We ran DFT-r2SCAN on NbRuBi (F$\bar{4}$3m) and found that its average volume per atom is 21 Å³/atom.

We ran DFT-r2SCAN on Pb$_{4}$Cd$_{2}$S$_{3}$Se$_{3}$ (C2/m) (under uniaxial strain of +1.5% in the [010] direction) and found that its average volume per atom is 26 Å³/atom.

We ran DFT-HSE06 on CdPtSn2O6 (Cmmm) (-1.5% uniaxial strain along [001]) and found that its average volume per atom is 12 Å³/atom.

We ran DFT-r2SCAN on Al3GaN4 (Pm-3m) and found that its average volume per atom is 9 Å³/atom.

We ran DFT-r2SCAN on Mo (Im-3m) (-1.5% uniaxial strain along [001]) and found that its average volume per atom is 16 Å³/atom. Measurements on unstrained Mo (Im-3m) find a volume of 15.58 Å³/atom (diffraction).

We ran DFT-HSE06 on Hf$_{3}$Ir$_{6}$Zn$_{2}$Ga (Immm) and found that its average volume per atom is 15 Å³/atom.

When WRuCu$_{2}$ (Amm2) is calculated with DFT-HSE06, the average volume per atom is 13 Å³/atom.

When Sc$_{2}$AlSi$_{2}$ (P4/mbm) is calculated with DFT (LDA), the average volume per atom is 17 Å³/atom.

When SnCdSeTe (P63mc) is calculated with r2SCAN+rVV10, the average volume per atom is 33 Å³/atom.

When BaIn$_{2}$Ga$_{2}$ (I4/mmm) is calculated with DFT (LDA), the average volume per atom is 24 Å³/atom.

We ran DFT-HSE06 on Ba$_{3}$Bi$_{2}$ (P$\bar{3}$m1) and found that its average volume per atom is 47 Å³/atom.

When TaZn2 (I4/mmm) is calculated with rVV10, the average volume per atom is 16 Å³/atom.